Calculated properties

PBEsol+D3 gives Si$_3$C$_2$Ge (I-4m2, No. 119) a calculated bandgap of 0.00 eV.
mBJ predicts that ZnCd$_2$MgS$_4$ (P3m1, No. 156) (+1.6% axial strain along [11-20] at fixed cross-section) has a calculated bandgap of 2.87 eV.
HSE06@PBE gives ZnPbI$_4$ (P3m1, No. 156) (+2.4% biaxial strain in (0001), no Poisson relaxation) a calculated bandgap of 2.12 eV.
HSE06@PBE predicts that PdCs$_2$F$_6$ (Fm-3m, No. 225) (constrained to the Rb$_2$PdF$_6$ lattice) has a calculated bandgap of 4.28 eV.
PW91 gives PtZrAs$_2$Cl$_2$ (P2/m, No. 10) a calculated bandgap of 0.00 eV.
HSE06 predicts that an atomically thin sheet of ZrHfTe2Se2 (remark: doubtful: the step to a band edge, which was taken from another method's bands, may not hold here) has a calculated bandgap of 0.28 eV.
LDA predicts that Rh$_6$MgP$_4$ (P-6m2, No. 187) (biaxial ε$_∥$ = -1%, (0001) plane) has a calculated bandgap of 0.00 eV.
SCAN predicts that InGaAlN3 (P3m1) (at 6 GPa) has a calculated bandgap of 1.20 eV.
HSEsol gives 1T-HfSe2 (P-3m1) (+3% biaxial strain in the (0001) plane) a calculated bandgap of 0.98 eV. In experiments on unstrained HfSe2 (P-3m1), the band gap is 1.1 eV.
PBE gives Ni$_3$Pd$_3$GeSi$_2$ (P-6, No. 174) (biaxial ε$_∥$ = +1%, (0001) plane) a calculated bandgap of 0.00 eV.
HSEsol predicts that fluorite TiO2 (Fm-3m) has a calculated bandgap of 2.51 eV. Experiment gives TiO2 (anatase, I41/amd) a band gap of 3.18 eV.
HSE06@PBE predicts that quartz (silica) (P3$_2$21, No. 154) (+2% axial strain along [0001] at fixed cross-section) has a calculated bandgap of 7.62 eV. Experimentally, unstrained SiO2 (quartz, P3121) has a band gap of 9.0 eV (approximate).
PBE gives Al$_3$Ni$_3$Zr$_2$Y (Ima2, No. 46) a calculated bandgap of 0.00 eV.
HSEsol gives Ga$_2$AlInN$_3$P (Pm, No. 6) a calculated bandgap of 0.57 eV.
PBEsol predicts that TaNb2WGe4 (R3m) has a calculated bandgap of 0.00 eV.
PBEsol predicts that ZnMgO$_2$ (P3m1, No. 156) has a calculated bandgap of 2.24 eV. In the lab, Mg0.5Zn0.5O (alloy) shows a band gap of 4.5 eV (film).
WC gives ZrSiO4 (Cmmm) a calculated bandgap of 1.38 eV. In experiments on ZrSiO4 (phase not stated), the band gap is 6.5 eV.
PBEsol gives Co$_6$ZrGe$_3$Si$_3$ (P-6m2, No. 187) (+0.8% strain applied along the [1-100] axis) a calculated bandgap of 0.00 eV.
optB88-vdW gives ZnIn5 (R32) a calculated bandgap of 0.00 eV.
PBE+D3(BJ) gives Na$_2$SeO$_4$ (sodium selenate) (Fddd, No. 70) (+2.4% axial strain along [001] at fixed cross-section) a calculated bandgap of 2.82 eV.
PBEsol gives Co$_8$Ge$_5$Si$_3$ (R3, No. 146) a calculated bandgap of 0.00 eV.
PBE gives ScCoO3 (P4mm) (at 3 GPa) a calculated bandgap of 0.00 eV.
GW (G₀W₀@PBE) gives TaO2Br (P4/mmm) a calculated bandgap of 2.20 eV.
GW (G₀W₀@PBE) predicts that Ge$_4$Se$_3$Te (Pm, No. 6) (biaxial ε$_∥$ = -1.2%, (001) plane) has a calculated bandgap of 0.59 eV.
PBEsol gives NiPtMo$_2$Si$_4$ (Pm, No. 6) a calculated bandgap of 0.00 eV.
LDA predicts that Sc3GaN4 (P3m1) (on the lattice of In3GaN4) has a calculated bandgap of 1.97 eV.
r²SCAN gives B20 iron monosilicide (at 8 GPa) a calculated bandgap of 0.33 eV. Experiment gives FeSi (B20, P213) at ambient pressure a band gap of 0.05 eV (at low temperature, approximate).
PBEsol gives CSiO4 (I-4) a calculated bandgap of 6.83 eV.
PW91 gives Ti$_2$Ta$_3$C$_5$ (C2/m, No. 12) a calculated bandgap of 0.00 eV.
GW (G₀W₀@PBE) gives zinc-blende aluminum phosphide (at 3 GPa) a calculated bandgap of 2.25 eV. When AlP (F-43m) at ambient pressure is measured, the band gap is 2.43 eV.
WC predicts that a 2D sheet of MoVS$_2$Se$_2$ has a calculated bandgap of 0.00 eV.
PBE0 gives K3AgCr2O8 (P-3m1) a calculated bandgap of 4.34 eV.